First-principles data

La5Pb2O12 (space group C2/m) by SevenNet-0 (machine-learned potential) => volume 16.7 Å3/atom
CoCuSn (space group I4mm), at 8 GPa by DFT (PBEsol) => volume 13.3 Å3/atom
YAlO$_{3}$ perovskite by PET-MAD-S 1.6 (machine-learned potential) => volume 10.2 Å3/atom [experiment: YAlO3 (P63/mmc): volume 12.34 Å³/atom (diffraction)]
MgLa$_{2}$Co$_{2}$ (space group Cmmm), +1.2% uniaxial strain along [001] by DFT (PBEsol) => volume 22.9 Å3/atom